When ordered PdGe<sub>0.5</sub>Si<sub>0.5</sub> [Pmm2] is calculated with MACE-MPA-0 (machine-learned potential), the C<sub>44</sub> is 52.15 GPa, the ν<sub>VRH</sub> is 0.348, the polycrystalline longitudinal elastic wave velocity v<sub>l</sub> is 4.528 km/s, the aggregate shear-wave velocity V<sub>S</sub> is 2.184 km/s and the Debye temperature from elastic constants is 296.5 K.

When 3R-CuAlO<sub>2</sub> is calculated with rigid-ion Morse (force field), the average volume per atom is 9.8 Å³ per atom. Experiment gives CuAlO2 (R-3m) a volume of 10.04 Å³/atom (diffraction).

We ran DFT (PBE) on CsCl-type RuSi [Pm-3m] (-1.5% uniaxial strain along [110]) (remark: without LO-TO splitting) and found that its maximum zone-center phonon frequency (no LO-TO splitting) is 254 cm-1.

We ran optB86b-vdW on B2 CoAl (-2% uniaxial strain along [001]) and found that its calculated E<sub>g</sub> is 0.00 eV. Experimentally, unstrained CoAl (Pm-3m) has a band gap of 0 eV (metallic, no gap).

We ran r2SCAN meta-GGA on ordered Sn<sub>0.25</sub>Si<sub>0.75</sub> [P3m1] (-2% biaxial strain in the (0001) plane) and found that its lattice constant a is 3.945 Å, its c is 6.732 Å, its crystal density is 3.715 g cm⁻³, its avg. NN distance r<sub>NN</sub> is 2.402 Å, its shortest Si nearest-neighbour distance is 2.354 Å and its d<sub>max</sub> from Si to its first coordination shell is 2.598 Å.

We ran DFT (PBEsol) on B1 TiC and found that its C<sub>44</sub> is 175.2 GPa, its ν<sub>VRH</sub> is 0.212, its polycrystalline longitudinal elastic wave velocity v<sub>l</sub> is 10.21 km/s, its aggregate shear-wave velocity V<sub>S</sub> is 6.168 km/s and its Debye temperature from elastic constants is 945.7 K. As measured, TiC (Fm-3m) has a C44 of 175 GPa, a Poisson's ratio of 0.19 (ceramic, 298 K, hot-pressed, pulse echo overlap), a longitudinal speed of sound of 10.12 km/s (ceramic, ultrasonic pulse-echo), a transverse speed of sound of 6.1 km/s (ceramic, 96% dense, pulse-echo ultrasonic) and a Debye temperature of 845 K (calorimetric, per gram-atom of alloy, low-temperature heat capacity).

When TaSiC<sub>2</sub> [R3m] is calculated with PET-OMat-S (machine-learned potential), the C<sub>44</sub> is 54.26 GPa, the ν<sub>VRH</sub> is 0.301, the polycrystalline longitudinal elastic wave velocity v<sub>l</sub> is 6.312 km/s, the aggregate shear-wave velocity V<sub>S</sub> is 3.368 km/s and the Debye temperature from elastic constants is 483.9 K.

When KCdBi [P4/nmm] is calculated with PET-OMAD-S (machine-learned potential), the C<sub>44</sub> is 9.47 GPa, the ν<sub>VRH</sub> is 0.263, the polycrystalline longitudinal elastic wave velocity v<sub>l</sub> is 2.426 km/s, the aggregate shear-wave velocity V<sub>S</sub> is 1.376 km/s and the Debye temperature from elastic constants is 142.2 K.

When H-phase Ti<sub>2</sub>AlC (at 15 GPa) is calculated with DFT (PBE), the average volume per atom is 12.8 Å³ per atom.

When Be [P6<sub>3</sub>/mmc] is calculated with DFT (PBE), the ρλ figure of merit for c-axis transport is 25.22 10⁻¹⁶ Ω m².

We ran DFT-LDA on B<sub>6</sub>P [R-3m] and found that its average volume per atom is 8.5 Å³ per atom.

When rutile RuO<sub>2</sub> (on the lattice of RhO2) is calculated with DFT (PBE), the density of electronic states g(E) within roughly 0.2 eV on either side of the Fermi level is 0.561 states/eV per atom.